Computed values

According to PET-MAD-S 1.6+D3(BJ) (machine-learned potential), CaSrSTe (space group R3m) has a B0 of 47 GPa.

At the DFT (PBEsol) level, TiAg2Al (space group #225) shows a B0 of 130 GPa.

At the PET-OMat-S (machine-learned potential) level, Ti4CrC2N3 (space group #160) shows a B0 of 245 GPa.

At the DFT (PBEsol) level, SrCoIn (space group #62) (with the lattice vectors of SrIrIn) shows a B0 of 46 GPa.

According to DFT (PBEsol), Ir3Ge (space group #221) has a B0 of 308 GPa.

At the PET-OMat-S (machine-learned potential) level, CsRbPdGe2 (space group #187) shows a B0 of 16 GPa.

According to r2SCAN meta-GGA, Rh5Cu3 (space group Cmmm) has a B0 of 227 GPa.

At the r2SCAN meta-GGA level, Mo7Co (space group #166) (remark: not the ground state) shows a B0 of 255 GPa.

According to SevenNet-0 (machine-learned potential), BaLiZnAl (space group R3m) has a B0 of 34 GPa.

At the PET-MAD-S 1.6 (machine-learned potential) level, Sr5PbSe6 (space group P-31m) shows a B0 of 45 GPa.

At the r2SCAN meta-GGA level, LuAsO3 (space group R3m) shows a B0 of 83 GPa.

At the PET-OMat-S (machine-learned potential) level, TaNb5C6 (space group R32) shows a B0 of 219 GPa.

According to MACE-MPA-0 (machine-learned potential), ZnSiPSb (space group #9) has a B0 of 68 GPa.

At the MACE-MPA-0 (machine-learned potential) level, MnRuSi4 (space group #123) shows a B0 of 183 GPa.

At the rev-vdW-DF2 level, CaSnBr4 (space group #12) shows a B0 of 16 GPa.

According to SevenNet-l3i5 (machine-learned potential), cadmium orthogermanate (space group #55) (with the lattice vectors of Cd2SnO4) has a B0 of 89 GPa.

At the r2SCAN meta-GGA level, RuAl5 (space group #123) shows a B0 of 112 GPa.

According to DFT-LDA, CsBi2 (space group #227) has a B0 of 35 GPa.

At the SevenNet-l3i5 (machine-learned potential) level, Sr4N2HBr (space group R-3m) shows a B0 of 44 GPa.

According to CAM-B3LYP, KBaP (space group #216) has a B0 of 27 GPa.

At the vdW-DF2 level, ordered AlAs0.8Sb0.2 (space group #82) shows a B0 of 53 GPa.

According to r2SCAN meta-GGA, SbNO (space group Cc) has a B0 of 22 GPa.

At the r2SCAN meta-GGA level, tantalum phosphide (space group #109) shows a B0 of 215 GPa. Experiment gives TaP (I41md) a bulk modulus of 225 GPa (synchrotron XRD in a diamond anvil cell).

According to SOGGA, YHfIr2 (space group P4/mmm) has a B0 of 176 GPa.